DFT results

Crystal; Symmetry; Case; observed; Functional; Result
Ge3SiO8; Cmmm; -; -; DFT (PBE); conduction-band effective mass 0.26 m₀
AlGaO3; #146; -; AlGaO3 (alloy, R-3c): band gap = 6.45 eV (film, XPS energy-loss onset); HSE06@PBE; theoretical band gap 5.67 eV
SiO2; #182; biaxial ε∥ = +2.4%, (10-10) plane; -; SevenNet-0+D3(BJ) (machine-learned potential); "strain energy 10.22 meV/atom; mean in-plane normal stress in the tension-positive convention 4.294 GPa"
W6BaO18; #183; biaxial ε∥ = -1.5%, (0001) plane; -; PET-MAD-S 1.6 (machine-learned potential); volume per atom 14.0 Å³/atom